Calculated properties

SnSi7Ge8 [P1, triclinic]; LDA; calculated widest gap near the Fermi level: 0.365 eV; calculated gap between filled and empty levels: 0.365 eV
SnSiO4 [Cmmm, orthorhombic], biaxially strained by +1% in the (001) plane (tetragonal {001}); RPBE; calculated widest gap near the Fermi level: 1.904 eV; calculated gap between filled and empty levels: 1.904 eV
MgSiO3 [C2/m, monoclinic], gallium incorporated on the magnesium sublattice (Ga(Mg)), 1/6 substitution; SCAN; calculated widest gap near the Fermi level: 2.695 eV; calculated gap between filled and empty levels: 0.000 eV [observed: undoped MgSiO3 (enstatite, Pbca): band gap 8.8 eV (300 K, normal-incidence specular reflectance)]
Ba2SrP2O8 [R-3m], neutral Ba vacancy, 26-atom cell; PBE0; calculated widest gap near the Fermi level: 5.673 eV; net spin moment of the cell: 2 μB; largest spin moment on one atom: 0.311 μB
MoSSe [Pm, monoclinic], antimony incorporated on the selenium sublattice (Sb(Se)) (site 2 of 4), 1/8 substitution; PBE+D3(BJ); calculated widest gap near the Fermi level: 0.381 eV; calculated gap between filled and empty levels: 0.000 eV [observed: MoSSe (P3m1): band gap 1.96 eV (film, 1 layer, 13 K, scanning tunnelling spectroscopy)]
GaSe, silicon incorporated on the gallium sublattice (Si(Ga)) in a sheet, 1/18 substitution; PBE; calculated widest gap near the Fermi level: 1.572 eV; calculated gap between filled and empty levels: 0.000 eV
Li5Cl4Br [I4/mmm, tetragonal], neutral bromine antisite on the chlorine site (Br(Cl)) (site 1 of 2), simulation box of 50 atoms; PBEsol; calculated widest gap near the Fermi level: 5.700 eV; calculated gap between filled and empty levels: 5.700 eV
HgK2O2 [I4/mmm, tetragonal]; HSE06@PBE; calculated widest gap near the Fermi level: 3.575 eV; calculated gap between filled and empty levels: 3.575 eV
ZrNBr, phosphorus incorporated on the nitrogen sublattice (P(N)) in a sheet, 1/8 substitution; LDA; calculated widest gap near the Fermi level: 1.173 eV; calculated gap between filled and empty levels: 1.173 eV
soda niter (NaNO3), mercury incorporated on the sodium sublattice (Hg(Na)), 1/8 substitution; PBEsol+D3; calculated widest gap near the Fermi level: 1.461 eV; calculated gap between filled and empty levels: 0.220 eV
Ga2AlPAs2 [Pm]; HSE06@PBE; calculated widest gap near the Fermi level: 1.881 eV; calculated gap between filled and empty levels: 1.881 eV
BiSbTe3 [R3m]; HSEsol; calculated widest gap near the Fermi level: 0.405 eV; calculated gap between filled and empty levels: 0.405 eV
zinc-blende SiGe [F-43m, cubic]; optB88-vdW; calculated widest gap near the Fermi level: 0.662 eV; calculated gap between filled and empty levels: 0.662 eV [observed: Si0.5Ge0.5 (alloy, amorphous): optical gap 1.43 eV (film, hydrogenated a-Si,Ge:H, about 50 at.% Ge, magnetron sputtered, Tauc plot)]
CuPt-ordered In2PAs, neutral missing arsenic atom (v(As)), simulation box of 28 atoms; PBE; calculated widest gap near the Fermi level: 0.741 eV; calculated gap between filled and empty levels: 0.000 eV
rutile GeO2 [P42/mnm, tetragonal]; r²SCAN0; calculated widest gap near the Fermi level: 4.765 eV; calculated gap between filled and empty levels: 4.765 eV [observed: band gap 4.68 eV (rutile, 10 K, optical absorption)]
LiCl [R-3m, rhombohedral], +1% biaxial strain in the (111) plane; HSE06@PBE; calculated widest gap near the Fermi level: 7.710 eV; calculated gap between filled and empty levels: 7.710 eV [observed: unstrained LiCl (phase not stated): band gap 9.4 eV (minimum gap)]
LN-type SnZnO3, gallium incorporated on the zinc sublattice (Ga(Zn)), 1/8 substitution; PBEsol+U+D3; calculated widest gap near the Fermi level: 1.032 eV; calculated gap between filled and empty levels: 0.000 eV [observed: undoped SnZnO3 (R3c): band gap 3.4 eV]
BiSbSe2Br2 [P21/m]; HSE06@PBE; calculated widest gap near the Fermi level: 1.844 eV; calculated gap between filled and empty levels: 1.844 eV
SrBaF2Cl2 [Imma, orthorhombic], sulfur incorporated on the chlorine sublattice (S(Cl)) (9-fold site), 1/8 substitution; PBE+D3; calculated widest gap near the Fermi level: 4.238 eV; calculated gap between filled and empty levels: 0.472 eV
Zn3MgO4 [Pm-3m, cubic], neutral magnesium antisite on the zinc site (Mg(Zn)), simulation box of 32 atoms; r²SCAN; calculated widest gap near the Fermi level: 1.817 eV; calculated gap between filled and empty levels: 1.817 eV [observed: Mg0.25Zn0.75O (alloy, wurtzite, P63mc): band gap 3.8 eV (film, 300 K, optical absorption)]
GaInSSe, lead incorporated on the indium sublattice (Pb(In)) in a sheet, 1/9 substitution; HSE06; calculated widest gap near the Fermi level: 1.438 eV; largest spin moment on one atom: 0.233 μB
Al2Ga2SiO8 [Cm, monoclinic]; HSE06@PBE; calculated widest gap near the Fermi level: 5.332 eV; calculated gap between filled and empty levels: 5.332 eV
AlGa2ScN4 [P3m1, trigonal]; HSE06; calculated widest gap near the Fermi level: 3.580 eV; calculated gap between filled and empty levels: 3.580 eV
ZnMg2O3 [P-3m1, trigonal], +1.2% biaxial strain in the (0001) plane ({111} of the parent cubic lattice); LDA; calculated widest gap near the Fermi level: 3.249 eV; calculated gap between filled and empty levels: 3.249 eV
Mo2WS4Se2 [P3m1, trigonal]; rev-vdW-DF2; calculated widest gap near the Fermi level: 0.571 eV; calculated gap between filled and empty levels: 0.571 eV
MoWS3Se [R3m, rhombohedral], antimony incorporated on the selenium sublattice (Sb(Se)), (0001) biaxial strain ε∥ = -1.5% (ordered-cell indexing), 1 of 4 sublattice sites; rev-vdW-DF2 (remark: doubtful: the moment doesn't fit the electron count, so bands are partly filled on this k-mesh); calculated widest gap near the Fermi level: 0.623 eV; calculated gap between filled and empty levels: 0.000 eV
TiZrBa2O6 [Fm-3m, cubic], neutral titanium antisite on the zirconium site (Ti(Zr)), simulation box of 40 atoms; r²SCAN; calculated widest gap near the Fermi level: 2.771 eV; calculated gap between filled and empty levels: 2.771 eV [observed: undoped TiZrBa2O6 (alloy, Pm-3m): band gap 3.3 eV (diffuse reflectance)]
AlB5N6 [R3, rhombohedral]; PBE0@PBE; calculated widest gap near the Fermi level: 7.269 eV; calculated gap between filled and empty levels: 7.269 eV
Ca2Mn3O8 [C2/m], Cr substituting for Mn (site 2 of 2), 1 in 6; HSE06; calculated widest gap near the Fermi level: 2.760 eV; calculated gap between filled and empty levels: 2.760 eV; net spin moment of the cell: 17 μB; largest spin moment on one atom: 2.980 μB
ZnCd4MgSe6 [Cm, monoclinic], neutral missing selenium atom (v(Se)) (site 5 of 6), simulation box of 36 atoms; PBEsol; calculated widest gap near the Fermi level: 1.352 eV; calculated gap between filled and empty levels: 1.352 eV
K2NaGaAs2 [C2/c], Ti substituting for Ga, 1 in 4; HSEsol (remark: doubtful: the run may have ended in a false, metastable or unconverged electronic or spin state); calculated widest gap near the Fermi level: 1.406 eV; calculated gap between filled and empty levels: 0.000 eV; net spin moment of the cell: 0.500 μB; largest spin moment on one atom: 0.455 μB
Al3Ga2In3N8 [Pm, monoclinic], carbon incorporated on the nitrogen sublattice (C(N)) (site 5 of 8), C doping level: 6.25%; HSE06 (remark: doubtful); calculated widest gap near the Fermi level: 1.039 eV